Computed values

Calculations on a free-standing 2D crystal of Zr2HfSnTe8 (in-plane strain: -1.6%, biaxial) with DFT-PBE (remark: doubtful) yield a near-Fermi-level density of states (DOS, window half-width ≈ 0.2 eV) of 0.304 states/eV per atom.
Calculations on SiO2 [Pna21] (ε_[001] = +1.5%, uniaxial) with MACE-MPA-0 (machine-learned potential) yield an E(ε) − E(0) of 0.736 meV/atom and a σ_uniaxial (tensile > 0) of 0.968 GPa.
With DFT-PBE, we obtain for omega-phase Zr an elastic stiffness constant C13 of 47.43 GPa, an elastic stiffness constant C33 of 196.5 GPa, an elastic stiffness constant C44 of 33.55 GPa, a ν (Hill average) of 0.297, an isotropic aggregate V_P of 4.868 km/s and a polycrystalline transverse sound velocity of 2.615 km/s. Experimentally, it has a Poisson's ratio of 0.311 (ultrasonic velocities), a longitudinal speed of sound of 4.996 km/s (polycrystal, ultrasonic interferometry at about 7-11 GPa) and a transverse speed of sound of 2.616 km/s (polycrystal, ultrasonic interferometry at about 7-11 GPa).
With PBE+D3, we obtain for GePb5C5Sn [Cm] (under biaxial strain of +3% in the (001) plane) an E(ε) − E(0) of 18.65 meV/atom and a mean in-plane stress σ_∥ (positive = tensile) of 4.412 GPa.
With DFT-r2SCAN, we obtain for Hf2GeSiO8 [Imm2] a mean atomic volume of 10.5 Å^3/atom.
Calculations on InBNAs [R3m] with PET-MAD-S 1.6 (machine-learned potential) yield a mean atomic volume of 14.8 Å^3/atom.
With DFT-PBEsol, we obtain for C54 TiSi2 [Fddd] (under 6 GPa pressure) a cell length a of 4.702 angstrom, a unit-cell parameter b of 8.064 angstrom, a length of lattice vector c of 8.415 angstrom, a density ρ of 4.331 g/cm3, a mean nearest-neighbour distance of 2.496 angstrom and a shortest Si nearest-neighbour distance of 2.491 angstrom. As measured, TiSi2 (Fddd) has a = 4.8, b = 8.27, c = 8.55 Å (quoted from Rosenkranz and Frommeyer, on the paper's own axes). As measured, TiSi2 (orthorhombic, Fddd) at ambient pressure has a density of 4 g/cm³.
Calculations on Ba2ZrSi2O8 [P4bm] (under biaxial strain of -3% in the (001) plane) with DFT-PBE yield an E(ε) − E(0) of 17.70 meV/atom and a mean in-plane stress σ_∥ (positive = tensile) of -5.936 GPa.
With DFT-r2SCAN, we obtain for TiNbAl6 [Cmmm] (ε_[100] = -1%, uniaxial) a computed band-gap energy of 0.00 eV.
With PET-OMat-S (machine-learned potential), we obtain for Ru3Ni [P-6m2] (under biaxial strain of +2% in the (0001) plane) (remark: without LO-TO splitting) a highest Γ-point phonon frequency of 269 cm-1.
Calculations on quartz-type AlAsO4 (fixed AlPO4 cell) with DFT-PBEsol (remark: doubtful) yield a mean bond length between the As site and its 4 nearest neighbours of 1.695 angstrom.
Calculations on MgSc2S4 [Fd-3m] (under biaxial strain of +1.5% in the (001) plane) with DFT-PBEsol yield a mean atomic volume of 21.3 Å^3/atom. In the lab, unstrained MgSc2S4 (Fd-3m) shows a volume of 21.43 Å³/atom (diffraction).